At the GGA-PBE level, K4Ni8Ga (space group C2/m, monoclinic) shows a net magnetic moment μ of 0.26 Bohr magnetons per atom.

According to LDA, barium iron tantalate (Ba2FeTaO6) (space group P4/mmm, tetragonal) (+4.5% shear strain between [001] and [110]) has a net magnetic moment μ of 0.32 Bohr magnetons per atom.

According to r²SCAN, RuFeAl2 (space group P4/mmm) (at 2 GPa) (remark: doubtful) has a net magnetic moment μ of 0.47 Bohr magnetons per atom.

At the WC level, V3Mn3Sn2 (space group Amm2, orthorhombic) shows a net magnetic moment μ of 0.35 Bohr magnetons per atom.

At the LDA level, RhNiCu (space group Fmm2, orthorhombic) (remark: doubtful) shows a net magnetic moment μ of 0.31 Bohr magnetons per atom.

According to GGA-PBE, LaGdV2O8 (space group I-4m2, tetragonal) has a net magnetic moment μ of 0.58 Bohr magnetons per atom.

At the GGA-PBE level, Co2Ni2SiGe (space group P-6m2) shows a net magnetic moment μ of 0.12 Bohr magnetons per atom.

According to LAK, La2FeAlO6 (space group Fm-3m, cubic) (at 3 GPa) (remark: doubtful: the run may have ended in a false, metastable or unconverged electronic or spin state) has a net magnetic moment μ of 0.23 Bohr magnetons per atom.

At the LDA level, CoAg3Cu2 (space group P4mm) (at 3 GPa) shows a net magnetic moment μ of 0.25 Bohr magnetons per atom.

According to GGA-PBE, CoAgCuAl (space group I-4m2) (-2% biaxial strain in the (001) plane) has a net magnetic moment μ of 0.00 Bohr magnetons per atom.

At the PW91 level, NiFe (space group P4mm, tetragonal) shows a net magnetic moment μ of 1.59 Bohr magnetons per atom. Measurements on Fe0.5Ni0.5 (alloy, Fm-3m) find a saturation moment per atom of 1.56 μB (single crystal, 300 K, disordered, volume magnetization).

According to GGA-PBEsol, VNb2TaO8 (space group Pm, monoclinic) (+2.25% shear strain between [010] and [100]) has a net magnetic moment μ of 0.21 Bohr magnetons per atom.

According to GGA-PBE, Ru3Ir2Co (space group P-3m1, trigonal) (-0.75% uniaxial strain along [0001]) has a net magnetic moment μ of 0.20 Bohr magnetons per atom.

At the optB88-vdW level, RuOs (space group Cmmm, orthorhombic) shows a net magnetic moment μ of 0.44 Bohr magnetons per atom.

According to GGA-PBE, FePtPd2 (space group F-43m, cubic) has a net magnetic moment μ of 0.99 Bohr magnetons per atom.

According to SCAN, L10 iron platinum (+1% biaxial strain in the (001) plane) has a net magnetic moment μ of 1.77 Bohr magnetons per atom. When unstrained FePt (P4/mmm) is measured, the net moment is 1.7 μB/atom.